Simulation summary

## Al4Ge2La3 (space group C2/m), Zn(Ge), site fraction 1/6
PET-OMAD-S (machine-learned potential) results
substitution energy: 0.72 eV

## ordered Mg0.625Zn0.375O (space group Pm), V(O)⁰ (site 5 of 8), 32 atoms per supercell, pure elements as reference
PBEsol results
formation energy: 6.82 eV

## cubic calcium fluoride
PBEsol results
median energy of the optical transitions: 12.17 eV

## CoFeNi (space group Pnma), (001) surface plane, slab thickness = 14.9 Å
r2SCAN results
remark: doubtful: the cells may differ in a second way, such as a distortion that only some of them made, so their differences needn't come from the stated change
magnetic moment: 1.83 μB per atom

## Rh26Zr (space group Fm-3m)
TM results
density of states within about 0.4 eV of the Fermi level: 1.323 states/eV per atom

## AlBa2Zn2 (space group C2/m)
PBEsol results
density of states within about 0.4 eV of the Fermi level: 0.772 states/eV per atom

## AgCuIn2Se4 (space group I-42m), (100) surface plane, slab thickness = 11.8 Å
HSE06 results
theoretical smallest direct gap: 1.020 eV
lab value: AgCuIn2Se4 (alloy, I-42d): band gap = 1.09 eV (film, 300 K, optical transmission)

## AuLa2Rh2 (space group P4/mbm), (100) surface plane, slab thickness = 7.4 Å
PBEsol results
density of states within about 0.2 eV of the Fermi level: 0.621 states/eV per atom